DFT results

Calculations on MoTi2N3 (space group I4/mmm) with r²SCAN yield a volume of 10 Å³/atom. Calculations on monoclinic Nb2AsP3 (space group Cm) with GGA-PBEsol yield a crystal density of 6.055 g cm⁻³, a mean nearest-neighbour distance of 2.492 angstrom, a cell parameter a of 8.924 angstrom, a cell length b of 3.264 angstrom, a cell length c of 7.584 angstrom and a β angle of the conventional unit cell of 118.6 deg. Calculations on CrB-type CaSi (space group Cmcm) (+0.8% biaxial strain in the (001) plane) with PET-OMAD-S (machine-learned potential) yield a volume of 23 Å³/atom. In experiments on unstrained CaSi (Cmcm), the volume is 24.22 Å³/atom (diffraction). With GGA-PBEsol, we obtain for cubic Nb3HfC4 (space group Pm-3m) a crystal density of 9.306 g cm⁻³, a mean nearest-neighbour distance of 2.242 angstrom, a cell parameter a of 4.484 angstrom, a mean interatomic distance between hafnium and its 6 nearest neighbouring atoms of 2.242 angstrom and a mean interatomic distance between niobium and its 6 nearest neighbouring atoms of 2.242 angstrom. With PET-OMAD-S (machine-learned potential), we obtain for tetragonal HgZnTe2 (space group P-4m2) a transverse sound velocity vt of the polycrystalline aggregate of 1.542 km s⁻¹ and a Debye temperature derived from elastic moduli of 163.8 K. Calculations on defect chalcopyrite cadmium gallium sulfide (space group I-4) with DFT-LDA yield a calculated band-gap energy of 2.1 eV. Experimentally, it has a band gap of 3.58 eV (reflection spectra). Calculations on MgCu2-type Mo2Hf with RPBE yield a ΔHf of -0.2 eV atom⁻¹. Experimentally, it has a formation enthalpy of -19.2 kJ/mol, or -0.06633 eV/atom (powder, high-temperature direct synthesis calorimetry). Calculations on hexagonal SnAgY (space group P6_3mc) with GGA-PBEsol (remark: doubtful) yield an e-ph resistivity at 300 K (I ∥ ab) of 21.19 μΩ·cm, a c-axis resistivity due to electron-phonon scattering at 300 K of 59.88 μΩ·cm, an electron-phonon coupling strength λ of 0.087 and an electronic mean free path at T = 300 K of 25.21 nm. Calculations on HfNi2 (space group Fd-3m) (on the lattice of YNi2) with GGA-PBEsol yield a mean nearest-neighbour distance of 2.642 angstrom and an average distance from the Hf site to its 16 nearest neighbors of 2.962 angstrom. Calculations on rock-salt ZrN (space group Fm-3m) (+3.6% biaxial strain in the (001) plane) with GGA-PBEsol yield a crystal density of 6.999 g cm⁻³, a mean nearest-neighbour distance of 2.245 angstrom, a shortest center-to-vertex distance in the N coordination polyhedron of 2.245 angstrom, a largest N–ligand distance in the first coordination shell of 2.358 angstrom and an out-of-plane strain ε⊥ for the (001) orientation of -1.366 %. As measured, unstrained ZrN (Fm-3m) has a density of 7.32 g/cm³ (theoretical density). With CHGNet 0.3.0+D3(BJ) (machine-learned potential), we obtain for trigonal AlBaGeH (space group P3m1) a volume of 21 Å³/atom. Experimentally, it has a volume of 21.32 Å³/atom (300 K, diffraction). With GGA-PBEsol, we obtain for B1 burnt lime a cell parameter a of 4.776 angstrom, a crystal density of 3.419 g cm⁻³, a mean nearest-neighbour distance of 2.388 angstrom and a mean interatomic distance between calcium and its 6 nearest neighbouring atoms of 2.388 angstrom. In the lab, CaO (Fm-3m) shows a = 4.797 Å (face-centred cubic) and a density of 3.32 g/cm³ (293 K, approximate). With GGA-PBEsol, we obtain for hexagonal AuLuGe (space group P6_3mc) ((0001)-plane biaxial strain: +3%) a bulk resistivity × MFP, c direction of 105.9 10⁻¹⁶ Ω m², a strain energy of 25.39 meV/atom and a half-trace of the in-plane stress tensor (compression negative) of 6.657 GPa. Calculations on cubic Laves phase Be2Ta with r²SCAN yield a ΔHf of -0.2 eV atom⁻¹. With CHGNet 0.3.0 (machine-learned potential), we obtain for CsAu (space group Pm-3m) a volume of 43 Å³/atom. In the lab, it shows a volume of 38.60 Å³/atom (293 K, diffraction). Calculations on trigonal AlInN2 (space group P3m1) ((10-10)-plane biaxial strain: -3.6%) with HSE06@PBE yield a calculated band-gap energy of 2.2 eV. Experiment gives Al0.5In0.5N (alloy, wurtzite, P63mc) an optical gap of 2.56 eV (film, sputtered on sapphire, degenerate n-type 10^20-10^21 cm-3, Burstein-Moss shifted).